Simulation summary

Calculations on Pb$_{2}$TiSnO$_{6}$ (I4/m, #87) (-0.5% equibiaxial strain in (110)) with DFT-LDA (remark: doubtful) yield an electron effective mass of 0.32 m0.
Calculations on TiZr$_{2}$Ta$_{5}$Si$_{4}$ (Cmm2, #35) with r²SCAN yield an a of 5.104 Å, a lattice constant b of 8.953 Å, a lattice constant c of 8.758 Å, a crystal density of 10.35 g/cm^3, a nearest-neighbor distance averaged over all atoms of 2.631 Å and a shortest Si nearest-neighbour distance of 2.552 Å.
Calculations on In$_{2}$Al$_{2}$As$_{3}$P (Pm, #6) with HSE06@PBE yield a calculated bandgap energy of 1.41 eV.
Calculations on cubic antiperovskite Ba$_{3}$NAs with GGA-PBEsol (remark: doubtful: two programs disagree under PBEsol) yield a frequency of the lowest Γ-point optical mode (negative values denote imaginary frequencies) of -222.1 cm⁻¹.
Calculations on SrPrMn$_{2}$O$_{6}$ (Pmn2$_{1}$, #31) with PBE+U yield a ΔH$_{f}$ of -2.73 eV atom⁻¹.
Calculations on platinum digermanide (P6/mmm, #191) with GGA-PBEsol yield a volume per atom of 16.6 Å3/atom. Measurements on PtGe2 (Pnnm) find a volume of 17.39 Å³/atom (diffraction).
With GGA-PBE, we obtain for Mg$_{2}$AuAg (Fm$\bar{3}$m, #225) (remark: doubtful) a frequency of the lowest Γ-point optical mode (negative values denote imaginary frequencies) of 71.91 cm⁻¹.
Calculations on ZrGe$_{3}$O$_{8}$ (C222, #21) (+0.5% equibiaxial strain in (001)) with GGA-PBE yield an electron effective mass of 0.38 m0.
With GGA-PBE, we obtain for Ti₃ReS₈ (No. 187) a calculated bandgap energy of 0.00 eV.
With GGA-PBEsol, we obtain for TiIrO$_{4}$ (Cmmm, #65) ([001] axis strained uniaxially by +1%) a longest Ti–neighbour distance in the first coordination sphere of 1.973 Å and a ⟨ε$_{⊥}$⟩ of -0.337 %.
Calculations on a two-dimensional crystal of CuTe$_{2}$Br (in the CuTe$_{2}$Cl lattice) with GGA-PBEsol yield a nearest-neighbor distance averaged over all atoms of 2.469 Å, an out-of-plane distance between the outermost atoms of 3.157 Å and a ⟨d$_{NN}$⟩ (Br site, 2-fold coordination) of 2.431 Å.
Calculations on KNaSeO$_{4}$ (P$\bar{3}$m1, #164) with GGA-PBEsol yield an electron effective mass of 0.53 m0.
Calculations on WZ indium phosphide (-2% equibiaxial strain in (11$\bar{2}$0)) with GGA-PBEsol yield an out-of-plane strain normal to (11$\bar{2}$0) of 1.678 %.
Calculations on TiMoS2Se2 (P-6m2) with DFT-LDA yield a N(E) within ~0.2 eV of E$_{F}$ of 0.390 states/eV per atom.
With r²SCAN, we obtain for BaSnCSe (R3m) (at 2 GPa) a volume per atom of 29.1 Å3/atom.
Calculations on Mo$_{3}$Ni$_{5}$B$_{2}$ (P4/mbm, #127) with GGA-PBE yield a volume per atom of 11.2 Å3/atom.
Calculations on GaAlN$_{2}$ (Pmn2$_{1}$, #31) (ε$_{biax}$ = +3% in the (100) plane, all other strains zero) with PW91 yield a harmonic average of the effective mass of holes over crystal directions of 0.550 m0.
With MS2, we obtain for CuBiCl$_{4}$ (R$\bar{3}$m, #166) a volume per atom of 23.8 Å3/atom.
Calculations on SnC$_{2}$O$_{6}$ (C222, #21) with HSE06@PBE yield a calculated bandgap energy of 4.28 eV.
With r²SCAN, we obtain for Ta$_{4}$VN$_{5}$ (P$\bar{6}$m2, #187) a crystal density of 13.47 g/cm^3, a nearest-neighbor distance averaged over all atoms of 2.190 Å, an a of 2.911 Å, a lattice constant c of 14.19 Å and a ⟨d$_{NN}$⟩ (V site, 6-fold coordination) of 2.131 Å.
With GGA-PBEsol, we obtain for Nb$_{2}$Mo$_{2}$CN$_{3}$ (P2/m, #10) ([010] axis strained uniaxially by +2%) a volume per atom of 10.3 Å3/atom.
With PBE+D3(BJ), we obtain for Al$_{2}$AsN (P4/mmm, #123) ([100] axis strained uniaxially by -3%) a N(E) within ~0.2 eV of E$_{F}$ of 0.151 states/eV per atom, a ⟨v$_{F}$⟩ of 4.750 10⁵ m/s, a strain energy E$_{s}$ of 7.138 meV/atom and a uniaxial tensile stress (negative in compression) of -6.357 GPa.
Calculations on wurtzite aluminum phosphide (P6$_{3}$mc, #186) (external pressure of 1 GPa) with r2SCAN+D3(BJ) yield a total (electronic + ionic) dielectric constant of 9.5. Measurements on AlP (F-43m) at ambient pressure find a static permittivity of 9.8 (300 K).
Calculations on SrFeCO2 (P4/mmm) (+2.4% biaxial strain in the (100) plane) with r²SCAN yield a calculated bandgap energy of 0.00 eV.
Calculations on HfW$_{2}$N$_{3}$ (P2/m, #10) with PET-OMat-S (machine-learned potential) (remark: without LO-TO splitting) yield a highest phonon wavenumber at q = 0 (without LO–TO splitting) of 620 cm⁻¹.
With GGA-PBE, we obtain for ScGaN$_{2}$ (R$\bar{3}$m, #166) a total (electronic + ionic) dielectric constant of 53.0.
Calculations on magnesium germanium arsenide (Pna2$_{1}$, #33) with GGA-PBEsol yield an electron effective mass of 0.08 m0.
Calculations on lanthanum scandate (P$\bar{3}$m1, #164) (in the LaYO$_{3}$ lattice) with GGA-PBEsol yield a nearest-neighbor distance averaged over all atoms of 2.251 Å and a ⟨d$_{NN}$⟩ (Sc site, 4-fold coordination) of 2.179 Å.
Calculations on SnAsGe$_{2}$ (Pmm2, #25) (external pressure of 4 GPa) with GGA-PBEsol yield a volume per atom of 19.8 Å3/atom.
With GGA-PBEsol, we obtain for Be$_{3}$In (P$\bar{6}$m2, #187) (in the Be$_{3}$Al lattice) a nearest-neighbor distance averaged over all atoms of 2.227 Å and a ⟨d$_{NN}$⟩ (In site, 12-fold coordination) of 2.664 Å.
With r2SCAN+D3(BJ), we obtain for Nb$_{2}$WMoS$_{8}$ (P3m1, #156) (+1% equibiaxial strain in (0001)) an out-of-plane strain normal to (0001) of -0.282 %.
With revTPSS, we obtain for RbInCu2O4 (Amm2) a N(E) within ~0.2 eV of E$_{F}$ of 0.496 states/eV per atom.